DFT results

Formula  Symmetry  Case  Functional  Remark  Volume per atom [Å^3/atom]  experimental value
PtPd₂Ni  Pmm2  -  PET-OMat-S (machine-learned potential)  -  14.4  -
Ga2Al2SbAs3  Fmm2  at 1 GPa  DFT (PBEsol)  -  23.9  -
PdReTe₄  P3̄m1  -  rev-vdW-DF2  -  25.3  -
V2CN  P4/mmm  -0.8% biaxial strain in the (110) plane  PET-OMat-S (machine-learned potential)  -  8.8  -
tricopper arsenide  I4̄3d  -2.25% uniaxial deformation along [001]  DFT (LDA)  -  13.0  unstrained Cu3As (I-43d): volume = 13.91 Å³/atom (diffraction)
Sc2O3  R-3c  -1% uniaxial strain along [1-100]  rigid-ion Morse (force field)  -  11.7  unstrained Sc2O3 (Ia-3): volume = 11.92 Å³/atom (diffraction)
Si₇C  P4̄3m  ε_biax = -0.8% in the (111) plane  Tersoff (force field)  -  16.8  -
BN  Fmm2  at 2 GPa  DFT (LDA)  -  8.3  BN (F-43m) at ambient pressure: volume = 5.91 Å³/atom (diffraction)
berthierite (FeSb₂S₄)  -  -  DFT (PBEsol)  doubtful  18.9  volume = 21.65 Å³/atom (diffraction)
BaCa₂PbO  P4/mmm  -  RPBE  -  28.5  -
GeSi7  Amm2  -  DFT (PBE)  -  20.8  -
BaSnS₂  P2₁/c  -  DFT (PBEsol)  -  28.1  volume = 28.57 Å³/atom (diffraction)